Calculated properties

r2SCAN meta-GGA gives MoWFe6 (C2/m) (2 + 2 superlattice) (remark: doubtful) a calculated density of 10.14 g/cm^3, a ⟨d$_{NN}$⟩ of 2.506 angstrom, a length of lattice vector a of 8.290 angstrom, a b-axis lattice constant of 5.884 angstrom, a c-axis length of 8.256 angstrom and a conventional unit-cell parameter β of 90.24 °.
r2SCAN meta-GGA gives ZrTiSi (#129) (1/1 superlattice) a calculated density of 5.170 g/cm^3, a ⟨d$_{NN}$⟩ of 2.618 angstrom, a length of lattice vector a of 3.827 angstrom, a c-axis length of 7.334 angstrom, an average nearest-neighbor distance around Ti (CN = 5) of 2.722 angstrom and an average nearest-neighbor distance around Zr (CN = 5) of 2.734 angstrom.
r2SCAN meta-GGA gives Mn$_2$CoIn (#216) (remark: not the ground state) a calculated density of 8.018 g/cm^3, a ⟨d$_{NN}$⟩ of 2.672 angstrom, a length of lattice vector a of 6.171 angstrom and an average nearest-neighbor distance around In (CN = 8) of 2.672 angstrom. Experiment gives it a = 6.142 Å (polycrystal, powder XRD).
HSE06+D3 gives GeSeS (#14) (2/2 superlattice) a calculated density of 3.701 g/cm^3, a ⟨d$_{NN}$⟩ of 2.267 angstrom, a length of lattice vector a of 13.06 angstrom, a b-axis lattice constant of 8.355 angstrom, a c-axis length of 6.204 angstrom and a conventional unit-cell parameter β of 103.1 °. In the lab, GeSeS (α) shows a density of 4 g/cm³.
HSE06 hybrid DFT predicts that SrSnN$_2$ (#122) has a calculated density of 5.724 g/cm^3, a ⟨d$_{NN}$⟩ of 2.195 angstrom, a length of lattice vector a of 5.890 angstrom, a c-axis length of 7.839 angstrom and an average nearest-neighbor distance around Sr (CN = 4) of 2.577 angstrom.
r2SCAN meta-GGA predicts that Ni$_4$InSb (#216) has a calculated density of 9.466 g/cm^3, a ⟨d$_{NN}$⟩ of 2.584 angstrom, a length of lattice vector a of 6.915 angstrom and an average nearest-neighbor distance around Ni (CN = 6) of 2.445 angstrom.
HSE06 hybrid DFT predicts that CsTlNiSe$_2$ (#44) has a calculated density of 6.181 g/cm^3, a ⟨d$_{NN}$⟩ of 2.754 angstrom, a length of lattice vector a of 3.610 angstrom, a b-axis lattice constant of 8.218 angstrom, a c-axis length of 10.03 angstrom and an average nearest-neighbor distance around Ni (CN = 4) of 2.374 angstrom.
DFT (PBEsol) predicts that Gd2VAsO8 (Pmma) (2 + 2 superlattice) has a calculated density of 5.825 g/cm^3, a ⟨d$_{NN}$⟩ of 1.807 angstrom, a length of lattice vector a of 7.163 angstrom, a b-axis lattice constant of 7.163 angstrom, a c-axis length of 6.316 angstrom and an average nearest-neighbor distance around V (CN = 4) of 1.709 angstrom.